1T-PdSe2 (P-3m1) by LDA => atomic volume 18.7 Å3/atom [experiment: PdSe2 (Pbca): volume = 21.20 Å³/atom (diffraction)]